compound	space group	case	method	remark	volume per atom [A^3/atom]	lab value
cubic PbVO3	Pm-3m	spin-polarized, FM	DFT (PBE)	-	11.9	PbVO3 (P4mm): volume = 13.49 Å³/atom (293 K, diffraction)
ZnCu2SnO4	P4mm	external pressure of 3 GPa	rev-vdW-DF2	-	12.7	-
ordered Hf0.25Zr0.25Ti0.5S2	Pm	-	GFN1-xTB (tight binding)	doubtful: it relaxed to a cell whose proportions differ from the given one's by over 8%	18.6	-
TiNbS4	I4_1/a	-	PET-OMat-S (machine-learned potential)	-	19.1	-
Ir2PtNiSi4	Pm	-1.2% biaxial strain in the (100) plane	DFT (PBEsol)	-	13.7	-
galena (PbS)	Fm-3m	ε_[111] = +1.2%, uniaxial	PET-MAD-S 1.6 (machine-learned potential)	-	26.9	unstrained PbS (Fm-3m): volume = 25.91 Å³/atom (150 K, diffraction)
InGaSe3	R-3	-	DFT (PBE)	-	24.5	-
Li2NbBiO6	R3	-	SevenNet-0 (machine-learned potential)	-	12.4	-
ZrSnSe4	P-4m2	at 1 GPa	DFT (PBE)	-	25.4	-
ordered In1.5Al0.5O3	Cm	-	DFT (PBEsol)	-	12.4	-
ordered Zn0.5Hg0.5Se0.5Te0.5	Pmm2	-	PET-OMat-S (machine-learned potential)	-	30.0	-
10H-ZnS	P6_3mc	(0001) in-plane biaxial strain of +0.5%	PET-MAD-S 1.6+D3(BJ) (machine-learned potential)	-	19.4	unstrained ZnS (10-layer polytype, P63mc): volume = 19.76 Å³/atom (diffraction)